In the lab, HoPO4 (I41/amd) shows a bulk modulus of 152 GPa (zircon, single crystal, 300 K, high-pressure single-crystal XRD).
Task: estimate the optB88-vdW result for xenotime holmium orthophosphate.
Answer: B0 152 GPa

Q: What does DFT-PBEsol give for anatase titania (remark: the highest polar mode's)?
A: The zone-center transverse-optic mode frequency ωTO is 418 cm^-1.